When Al2 Ca6 Cd1 Mg3 (I4mm) is calculated with r2SCAN, the volume is 28.6 Å³ per atom.
When MnFe2Si (Fm-3m) (-1.6% biaxial strain in the (110) plane) is calculated with PET-OMat-S (machine-learned potential), the volume is 10.6 Å³ per atom. Experiment gives unstrained MnFe2Si (Fm-3m) a volume of 10.92 Å³/atom (diffraction).
When Li1 Pt1 Si1 Y1 (F-43m) is calculated with PBEsol, the volume is 16.3 Å³ per atom.
We ran PBEsol on F6 K1 La1 Sn1 (P3) and found that its volume is 15.4 Å³ per atom.
We ran r2SCAN on ruthenium diboride (Pmmn) and found that its volume is 9.0 Å³ per atom. In experiments on it, the volume is 8.97 Å³/atom (diffraction).
We ran PBEsol on In1 Sc1 Zr4 (Cmmm) and found that its volume is 22.0 Å³ per atom.
We ran r2SCAN+rVV10 on alpha-germanium selenide (Pnma) and found that its volume is 23.8 Å³ per atom. When GeSe (Pnma) is measured, the volume is 22.91 Å³/atom (diffraction).
When BeGaAlTe4 (I-4) (+1.6% biaxial strain in the (001) plane) is calculated with PBEsol, the volume is 28.5 Å³ per atom.
When Cs1 Se4 Tl1 Y2 (P-6m2) (+1% strain applied along the [0001] axis) is calculated with PBEsol, the volume is 29.5 Å³ per atom.
We ran Stillinger-Weber (force field) on ordered CdS0.25Te0.75 (Amm2) and found that its volume is 31.5 Å³ per atom.
We ran Tersoff (force field) on 2H-SiC (P63mc) (+0.75% biaxial strain in the (11-20) plane) and found that its volume is 10.2 Å³ per atom. Experimentally, unstrained SiC (P63mc) has a volume of 10.34 Å³/atom (diffraction).
We ran HSE06 on B1 C1 Rb1 (P6_3/mmc) and found that its volume is 12.7 Å³ per atom.